DFT results

At the DFT (LDA) level, the (010) facet of Sn2Pb3Se2Te3 [Imm2] (12.5 Å slab) shows a calculated smallest direct gap of 0.597 eV.
According to PBE0@PBE, a sheet of GeP [C2/m] (2 layers) has a calculated smallest direct gap of 2.062 eV. As measured, bulk GeP (C2/m) has a band gap of 0.9 eV.
At the hybrid DFT (HSE06) level, the (100) facet of SnPb2Se2Te [Imm2] (4.4 Å slab) shows a calculated smallest direct gap of 1.669 eV.
At the HSE06@PBE level, a (11-20)-oriented film of CdS (thickness of about 8 Å, with substitution of the outermost S by Se) shows a calculated smallest direct gap of 2.576 eV.
According to WC, ordered Sn0.5Si0.5O2 [Cmmm] has a calculated smallest direct gap of 2.049 eV.
According to DFT-PBE, the (110) facet of CaHF [F-43m] (11.5 Å slab) has a calculated smallest direct gap of 4.229 eV.
According to DFT (LDA), orthorhombic ZnSiN2 [Pna21] has a calculated smallest direct gap of 3.970 eV.
According to HSE06@PBE, a (001)-oriented film of KO4Cl (roughly 7 angstroms thick) has a calculated smallest direct gap of 7.421 eV.